Calculated properties

r²SCAN gives O-site N (N_{O}) (site 8 of 8) in rhombohedral VS₂O₈ (R3) (substitution level 1/24) a theoretical largest energy gap near the Fermi level of 0.681 eV and a theoretical occupied-unoccupied gap of 0.681 eV.
r²SCAN predicts that Li2CrO4 (Cmcm) has a theoretical largest energy gap near the Fermi level of 2.775 eV and a theoretical occupied-unoccupied gap of 2.775 eV.
PBE0@PBE gives WMo3S8 (Pmm2) a theoretical largest energy gap near the Fermi level of 1.969 eV and a theoretical occupied-unoccupied gap of 1.969 eV.
HSE06@PBE gives neutral Te on the Se site (TeSe) (next to 1 Bi and 2 Sb) in a sheet of ordered BiSbSe₁.₅Te₁.₅ (20 atoms per supercell) a theoretical largest energy gap near the Fermi level of 1.142 eV and a theoretical occupied-unoccupied gap of 1.142 eV.
As measured, NaNbO3 (Pbcm) has a band gap of 3.48 eV. HSE06+D3(BJ) gives rhombohedral sodium niobate (NaNbO₃) (R3c) a theoretical largest energy gap near the Fermi level of 4.236 eV and a theoretical occupied-unoccupied gap of 4.236 eV.
Measurements on undoped CdS (P63mc) find a band gap of 2.4 eV (bulk). r²SCAN gives Cd-site In (InCd) in wurtzite cadmium sulfide (substitution level 1/18) a theoretical largest energy gap near the Fermi level of 1.501 eV and a theoretical occupied-unoccupied gap of 0.000 eV.
HSE06@PBE predicts that a neutral vacancy on the S sublattice (VS) (site 2 of 3) in trigonal ordered GaSe₀.₂₅S₀.₇₅ (P3m1) ((0001)-oriented, in-plane biaxial strain of -2.4%, supercell size 32 atoms) has a theoretical largest energy gap near the Fermi level of 1.060 eV and a theoretical occupied-unoccupied gap of 1.060 eV.
In the lab, undoped C (diamond, Fd-3m) shows a band gap of 5.4 eV (300 K). HSE06@PBE gives a Ge substitutional (GeC) in cubic carbon (C) (Fd3̄m) (substitution level 1/54) a theoretical largest energy gap near the Fermi level of 4.785 eV and a theoretical occupied-unoccupied gap of 4.785 eV.
PBE0 gives rhombohedral sodium nitrate (NaNO₃) (R32) a theoretical largest energy gap near the Fermi level of 5.642 eV and a theoretical occupied-unoccupied gap of 5.642 eV.
In the lab, undoped Al2S3 (P61) shows a band gap of 4.1 eV. GGA-PBEsol gives S-site I (IS) in rhombohedral aluminum sulfide (Al₂S₃) (R3̄c) (substitution level 1/18) a theoretical largest energy gap near the Fermi level of 1.825 eV and a theoretical occupied-unoccupied gap of 0.000 eV.
HSE06@PBE predicts that antiperovskite lithium oxybromide has a theoretical largest energy gap near the Fermi level of 5.996 eV and a theoretical occupied-unoccupied gap of 5.996 eV.
revTPSS gives orthorhombic GaB₃As₃Sb (Pmm2) a theoretical largest energy gap near the Fermi level of 0.207 eV and a theoretical occupied-unoccupied gap of 0.207 eV.
HSE predicts that O-site N (NO) (next to 1 W) in tetragonal ordered W₀.₅Mo₀.₅O₃ (P4mm) (substitution level 1/24) has a theoretical largest energy gap near the Fermi level of 0.685 eV, a theoretical occupied-unoccupied gap of 0.000 eV, a cell spin magnetic moment of 1 μ_B and a maximum site-projected spin moment of 0.533 μ_B.
PBE0 predicts that tetragonal ScGe₂NbO₈ (I4̄) has a theoretical largest energy gap near the Fermi level of 5.308 eV and a theoretical occupied-unoccupied gap of 5.308 eV.
In experiments on MoSe1.5Te0.5 (alloy, P63/mmc), the optical gap is 1.42 eV (1 layer, photoluminescence peak). HSE predicts that trigonal ordered MoSe₁.₅Te₀.₅ (P3m1) has a theoretical largest energy gap near the Fermi level of 1.118 eV and a theoretical occupied-unoccupied gap of 1.118 eV.
GGA-PBE predicts that MgScAlO4 (R3m) has a theoretical largest energy gap near the Fermi level of 4.233 eV and a theoretical occupied-unoccupied gap of 4.233 eV.
PBE+D3 predicts that orthorhombic ordered Cd₀.₅Zn₁.₅SnO₄ (Imm2) has a theoretical largest energy gap near the Fermi level of 0.793 eV and a theoretical occupied-unoccupied gap of 0.793 eV.
In experiments on undoped Tl3AsSe3 (R3m), the band gap is 1.3 eV. r²SCAN predicts that Se-site I (ISe) in rhombohedral thallium arsenic selenide (Tl₃AsSe₃) (R3m) (substitution level 1/12) has a theoretical largest energy gap near the Fermi level of 0.615 eV and a theoretical occupied-unoccupied gap of 0.227 eV.
Measurements on Nb2O5 (U3O8 type) find a band gap of 3.3 eV. optB88-vdW predicts that orthorhombic niobium pentoxide (Nb₂O₅) (Pbam) has a theoretical largest energy gap near the Fermi level of 2.495 eV and a theoretical occupied-unoccupied gap of 2.495 eV.
HSEsol gives Mo4S7Se (P3m1) a theoretical largest energy gap near the Fermi level of 1.119 eV and a theoretical occupied-unoccupied gap of 1.119 eV.
GGA-PBE gives a neutral Mg vacancy (site 3 of 3) in Mg3ZnF8 (Pmmm) (36-atom cell) a theoretical largest energy gap near the Fermi level of 5.533 eV and a theoretical occupied-unoccupied gap of 0.000 eV.
Experimentally, unstrained Na2PdC2 (P-3m1) has a smallest direct gap of 2.09 eV (powder, diffuse reflectance). PBE0 gives Na2PdC2 (P-3m1) (under -2% of biaxial strain in the (0001) plane (on the ordered crystal's own axes)) a theoretical largest energy gap near the Fermi level of 2.093 eV and a theoretical occupied-unoccupied gap of 2.093 eV.
Experimentally, CaCl2 (Pnnm) has a band gap of 10.5 eV (single crystal, XPS and quantum yield). PBE0@PBE gives CaCl2 (Fm-3m) a theoretical largest energy gap near the Fermi level of 7.219 eV and a theoretical occupied-unoccupied gap of 7.219 eV.
Experiment gives W0.5Mo0.5SSe (alloy, P63/mmc) an optical gap of 1.74 eV (nanostructure, UV-Vis absorbance). r2SCAN+D3(BJ) gives Se-site P (PSe) (site 1 of 4) in trigonal ordered W₀.₅Mo₀.₅SSe (P3m1) (substitution level 1/16) (remark: doubtful) a theoretical largest energy gap near the Fermi level of 0.533 eV.